SrTi₄O₉ (Pmmn)
functional: r²SCAN
shear modulus: 38 GPa
Young's modulus: 102 GPa

Zr₂CO (C2/c)
functional: r²SCAN
phonon-limited resistivity at 300 K along the best direction in r2SCAN: 16.52 μΩ cm

ordered Hg₀.₂₅Cd₀.₇₅Te (I4̄2m)
functional: Boltzmann equation in r²SCAN+rVV10
share of the lattice thermal conductivity that is tunnelling between modes at 300 K by the Boltzmann equation in r2SCAN: 8.10 %
ratio of the best direction's lattice thermal conductivity to the worst's at 300 K by the Boltzmann equation in r2SCAN: 1.01
lattice thermal conductivity in its worst direction at 300 K by the Boltzmann equation in r2SCAN: 1.23 W/(m K)
mean width of the phonons, as a share of their frequency, at 300 K by the Boltzmann equation in r2SCAN: 4.32 %
mean lattice thermal conductivity in r2SCAN with dispersion forces at 300 K: 1.24 W/(m K)

ZrNb₂C₃ (P3̄m1)
functional: revTPSS
net moment: 0.00 μB/atom

Mg2In2Se4S (P-3m1)
functional: r²SCAN
energy of formation: -1.06 eV/atom

HfNF (P2₁/c)
functional: G0W0 with spin-orbit coupling
calculated band gap: 4.02 eV

Nd₂Pt₃Sn₅ (Cmc2₁)
functional: r²SCAN
energy of formation: -0.84 eV/atom

cubic magnesium silicide
functional: r²SCAN, at 300 K with vibrations
volume at 300 K with vibrations by r2SCAN: 21.54 Å³ per atom
measured: volume = 21.22 Å³/atom (diffraction)

Y3Au3Sb4 (I-43d)
functional: r²SCAN0
volume: 24.0 Å³/atom
measured: volume = 23.66 Å³/atom (diffraction)

NaZn₂AlS₄ (Pmn2₁)
functional: r²SCAN+rVV10
energy of formation: -1.15 eV/atom

BaNi2(AsO4)2 (R-3)
functional: r²SCAN+U
net moment: 0.00 μB/atom

TiGeO₄ (P4̄2₁m)
functional: HSE06
volume: 9.8 Å³/atom

NiTeO₄ (I4₁md), temperature: 300
functional: r²SCAN+U
remark: without scattering by spins
lattice thermal conductivity in its best direction at 300 K by the Boltzmann equation in r2SCAN+U: 19.97 W/(m K)
mean lattice thermal conductivity with one isotope of each element at 300 K by the Boltzmann equation in r2SCAN+U: 19.06 W/(m K)
lattice thermal conductivity along a at 300 K by the Boltzmann equation in r2SCAN+U: 17.90 W/(m K)
lattice thermal conductivity along b at 300 K by the Boltzmann equation in r2SCAN+U: 17.90 W/(m K)
lattice thermal conductivity along c at 300 K by the Boltzmann equation in r2SCAN+U: 19.97 W/(m K)

olivine-type magnesium thioaluminate
functional: time-dependent r²SCAN
main peak of electron energy loss by TDDFT: 19.3 eV

ordered Mg₀.₅Zn₀.₅Se (P4̄m2)
functional: derived from AMSET without the carriers' screening of phonons (r²SCAN's bands fitted to HSE06's, with spin-orbit coupling), and from the phonons' Boltzmann equation (r²SCAN+rVV10)
peak figure of merit with electrons at 900 K for the lattice scaled from 300 K: 0.093

Ba2HfS4 (I4/mmm), (100) surface
functional: r²SCAN
surface energy: 0.55 J/m2

ordered Mg₀.₅Hg₀.₅SnP₂ (I4̄)
functional: r²SCAN+rVV10
net moment: 0.00 μB/atom

Ba₂SrTeO₆ (C2/m)
functional: r²SCAN
volume: 15.9 Å³/atom

α-molybdenum disilicide (I4/mmm)
functional: r²SCAN
phonon-limited resistivity at 300 K along the best direction in r2SCAN, with any correction for spin-orbit coupling: 11.62 μΩ cm

wurtzite-stannite Cu2ZnGeS4 (Pmn21), (010) surface
functional: r²SCAN+rVV10
surface energy: 0.44 J/m2

LiCd2GaS4 (I-42m)
functional: ensemble Monte Carlo (on r²SCAN's valleys corrected by HSE06)
maximum drift velocity of electrons: 1.74 10⁷ cm/s
mean velocity of electrons over their first 50 nm at 100 kV/cm: 1.60 10⁷ cm/s
drift velocity of electrons at 100 kV/cm: 1.73 10⁷ cm/s

Y2BC2 (I4/mmm), (103) surface
functional: r²SCAN
surface energy: 1.69 J/m2

cubic perovskite SrVO₃
functional: r²SCAN, harmonic
highest phonon at Γ without the LO shift by r2SCAN: 554 cm⁻¹
most imaginary phonon (negative, or 0 if there is none) by r2SCAN: -110 cm⁻¹
lowest optical phonon at Γ (negative if imaginary) by r2SCAN: 165 cm⁻¹
top of the phonon spectrum by r2SCAN: 594 cm⁻¹
lowest phonon among the waves that double the cell (negative if imaginary) by r2SCAN: -110 cm⁻¹

Ti₄CN₃ (R3̄m)
functional: linear response in r²SCAN
electron-phonon coupling λ: 0.60

Pb(OH)Cl (Pnma)
functional: r²SCAN
energy of formation: -1.29 eV/atom
measured: formation enthalpy = -110.1 kcal/mol (laurionite)

CrVO4-type VPO4 (Cmcm), temperature: 600
functional: HSE06
share of the heat-carrying phonons' scattering that is by four-phonon collisions at 600 K by the Boltzmann equation in HSE06: 7.2 %
free path beyond which half of the heat is carried at 600 K by the Boltzmann equation in HSE06: 19.0 nm

ordered Mg₀.₅Cd₀.₅SiAs₂ (I4̄)
functional: HSE06
lattice thermal conductivity along a at 300 K by the Boltzmann equation in HSE06: 10.89 W/(m K)
lattice thermal conductivity along b at 300 K by the Boltzmann equation in HSE06: 10.89 W/(m K)
lattice thermal conductivity along c at 300 K by the Boltzmann equation in HSE06: 9.68 W/(m K)
free path beyond which half of the heat is carried at 300 K by the Boltzmann equation in HSE06: 278.0 nm
mean lattice thermal conductivity with one isotope of each element at 300 K by the Boltzmann equation in HSE06: 10.67 W/(m K)
share of the heat-carrying phonons' scattering that is by four-phonon collisions at 300 K by the Boltzmann equation in HSE06: 11.0 %

Li₄Sn₃ (001) (Immm)
functional: r²SCAN
surface energy: 0.44 J/m2

Hf₃GeO₈ (I4̄2m)
functional: a fit to the RPA's screening (on r²SCAN's bands)
inverse range of the screening: 1.51 Å⁻¹

ordered Mg₀.₂₅Cd₀.₇₅S (310) (P4̄3m)
functional: r²SCAN
remark: perhaps lowered by a distortion
surface energy: 0.67 J/m2

silver metasilicate (Ag₂SiO₃) (P2₁2₁2₁)
functional: HSE06
calculated band gap: 2.02 eV

Hf₄ZrC₄ (P1̄)
functional: r²SCAN
ratio of the second-greatest to the greatest of the three principal plasma energies: 0.84
share of sunlight that a flat surface absorbs: 52 %
transmittance of daylight through a film 200 nm thick: 0.00 %
plasmonic quality −ε1/ε2 at 555 nm: 0.00
reflectance at 555 nm: 43 %
contrast of the reflectance between polarisations at 555 nm: 3 points